Calculated properties

With r2SCAN meta-GGA, we obtain for the ordered RhSi0.5Ge0.5 (010) surface in Pmc21, no. 26 (19.3 Å thin film) a near-Fermi-level density of states (DOS, window half-width ≈ 0.2 eV) of 0.311 states/eV per atom.
With DFT (PBEsol), we obtain for intermetallic Co3Pd2 in I4/mmm, no. 139 a near-Fermi-level density of states (DOS, window half-width ≈ 0.2 eV) of 0.983 states/eV per atom, a near-EF spin polarization of -67.90 % and a highest spin moment of any atom of 1.871 Bohr magnetons.
Calculations on the neutral point defect V_{Mg} (site 4 of 4) in Mg6GaSb (magnesium gallium antimonide) in Pmm2, no. 25 (supercell of 32 atoms) with r2SCAN meta-GGA yield a near-Fermi-level density of states (DOS, window half-width ≈ 0.4 eV) of 0.417 states/eV per atom.
Calculations on the point defect F_{O} (site 3 of 4) in SrCaIr3O8 (strontium calcium iridium oxide) in R3m, no. 160 (1 out of 16) with DFT (PBEsol) yield a near-Fermi-level density of states (DOS, window half-width ≈ 0.4 eV) of 0.444 states/eV per atom.
Calculations on TiNiSi2 in Pmn21 with DFT-LDA yield a near-Fermi-level density of states (DOS, window half-width ≈ 0.2 eV) of 0.347 states/eV per atom.
With HSE06@PBE, we obtain for the CsCNS (100) surface in Pnma, no. 62 (7.9 Å thin film) a VBM depth below vacuum of 6.17 eV.
With DFT (PBE), we obtain for the B3 aluminum antimonide (110) surface (4.4 Å thin film) an electron affinity (EA) of 3.70 eV. In experiments on it, the electron affinity is 3.65 eV (single crystal, (110) face, photoelectric threshold minus gap).
With r2SCAN+rVV10, we obtain for HfZrP2Cl2 in Pm, no. 6 (remark: doubtful) a hole effective mass mh* harmonically averaged over directions of 1.373 m0.
Calculations on 1T-hafnium disulfide in P-3m1, no. 164 with PBE+D3(BJ) yield an average electron effective mass of 0.56 m0.
With MACE-MPA-0 (machine-learned potential), we obtain for TaNb5N6 (tantalum niobium nitride) in P-62m, no. 189 a Hill-averaged shear modulus GH of 176.3 GPa, a VRH-averaged elastic modulus E of 462.0 GPa, a C11 of 659.4 GPa, a C12 of 278.1 GPa, a C13 of 248.2 GPa and a C33 of 798.4 GPa.
With PBE0, we obtain for cubic BaF2 in Fm-3m a calculated band gap Eg of 9.67 eV. Experiment gives it a band gap of 10.6 eV (probably a direct gap, at 298 K, by two-photon absorption).
Calculations on the point defect Zr_{Hf} (3-fold site) in Hf8C5 (hafnium carbide) in R-3m, no. 166 (1 out of 16) with DFT (PBE) yield a near-Fermi-level density of states (DOS, window half-width ≈ 0.4 eV) of 0.409 states/eV per atom.
With r2SCAN meta-GGA, we obtain for the neutral point defect V_{O} in NiAs-type barium oxide (supercell of 36 atoms) a calculated largest eigenvalue gap in the neighborhood of the Fermi level of 2.560 eV and a calculated HOMO-LUMO energy gap ΔEHL of 0.432 eV. Measurements on undoped BaO (Fm-3m) find a band gap of 4.2 eV (single crystal).
With SevenNet-l3i5+D3(BJ) (machine-learned potential), we obtain for ordered In0.5Ga0.5Se in P63mc, no. 186 (remark: without LO-TO splitting) a maximum zone-center phonon frequency (no LO-TO splitting) of 258 cm⁻¹.
Calculations on a neutral O vacancy (next to 1 Ge) in Hf2GeSiO8 in I-4 (24-atom cell) with DFT (PBE) yield a largest host-atom relaxation distance of 0.345 angstrom.
Calculations on the diamond cubic silicon (110) surface in Fd-3m, no. 227 (11.5 Å film with H-terminated surfaces) with optB88-vdW yield a calculated band gap Eg of 1.12 eV. As measured, bulk Si (diamond structure, Fd-3m) has a band gap of 1.1 eV (0 K).
With SCAN, we obtain for the point defect Ge_{P} in RbPb2PBr2 in P-6m2, no. 187 (1 out of 4) (remark: doubtful: the moment doesn't fit the electron count, so bands are partly filled on this k-mesh) a calculated largest eigenvalue gap in the neighborhood of the Fermi level of 0.298 eV and a calculated HOMO-LUMO energy gap ΔEHL of 0.000 eV.
With DFT (PBEsol), we obtain for Na6Li2HfO6 (sodium lithium hafnium oxide) in P1, no. 1 a density of 3.908 g/cm³, a mean NN distance of 2.099 angstrom, a unit-cell edge length a of 5.844 angstrom, a unit-cell edge length b of 5.916 angstrom, a c-axis lattice parameter of 6.778 angstrom and a mean separation ⟨d⟩ between lithium and its 4 closest neighbors of 2.082 angstrom.
With HSE06+D3(BJ), we obtain for the B2AlAsSb2 (11-20) surface in P3m1, no. 156 (3.8 Å thin film) a VBM depth below vacuum of 5.59 eV.
With HSE06@PBE, we obtain for the (11-20) surface of CuPt-ordered Ga2PAs in R3m (5.9 Å film) a calculated lowest direct bandgap of 1.146 eV. Experimentally, GaP0.5As0.5 (alloy, F-43m) has a smallest direct gap of 2.04 eV (polycrystal, 1e+17 carriers per cm³, 300 K, electroreflectance).
Calculations on 4H-silicon carbide with DFT (PBE) yield a calculated band gap Eg of 2.24 eV. In experiments on it, the band gap is 3.25 eV (4H, 298 K).
With DFT (PBEsol), we obtain for the neutral point defect V_{Ni} in ZnNi3O4 (zinc nickel oxide) in R-3m, no. 166 (supercell of 32 atoms) a total spin moment ms of the cell of 0.000 Bohr magnetons and a highest spin moment of any atom of 1.331 Bohr magnetons.
With PBE0, we obtain for an atomically thin sheet of ordered SnS1.5Se0.5 in C2/m, no. 12 (2-layer) a VBM depth below vacuum of 7.08 eV.
Calculations on the α-gallium oxide (0001) surface (9.0 Å thin film) with DFT (PBE) yield a surface energy σ of 0.94 J/m2.
With rev-vdW-DF2, we obtain for an atomically thin sheet of Ge2BiSb3Te8 in Cm, no. 8 (1L) a mean NN distance of 2.964 angstrom, a vertical height h between the lowest and highest atoms of 11.21 angstrom, a unit-cell edge length a of 4.250 angstrom and a unit-cell edge length b of 7.365 angstrom.
With DFT (PBEsol), we obtain for the point defect Fe_{Ta} in a sheet of tantalum disulfide (1 out of 12) (remark: doubtful) a unit-cell edge length a of 3.320 angstrom, a vertical height h between the lowest and highest atoms of 3.291 angstrom, a ⟨d⟩ from the doped site to its 6 NNs of 2.323 angstrom and a relative change in area per atom of -0.684 %.
With DFT (PBEsol), we obtain for the vacancy-ordered double perovskite cesium tin(IV) iodide (111) surface (13.3 Å thin film) a mean NN distance of 3.111 angstrom, a film thickness measured between the outermost atomic centers of 9.978 angstrom and a min. internuclear distance of 2.857 angstrom.
Calculations on FeSi-type OsSi in P213 with DFT (PBEsol) yield a V/N of 13.4 Å^3/atom. In the lab, it shows a volume of 13.22 Å³/atom (diffraction).
With DFT (PBE), we obtain for a (001)-oriented film of magnesium sulfide (approx. thickness 10 Å, Cd instead of the outermost Mg) a VBM depth below vacuum of 4.80 eV.
With DFT (PBEsol), we obtain for Si substituting for N (next to 1 Al, 1 In and 4 Sc) in AlSc2InN4 in I4/mmm (1 in 16) a substitution energy of 6.93 eV.
With DFT (PBE), we obtain for the point defect Br_{Te} in SnGeSeTe in R3m, no. 160 (1 out of 7) a unit-cell edge length a of 4.215 angstrom, a c-axis lattice parameter of 22.29 angstrom, a ⟨d⟩ from the doped site to its 3 NNs of 3.022 angstrom and a volume change per atom of -0.433 %.
Calculations on the (0001) surface of Lu2S3 in R-3c (9.0 Å film) with r2SCAN+D4 yield an electron affinity (EA) of 4.59 eV.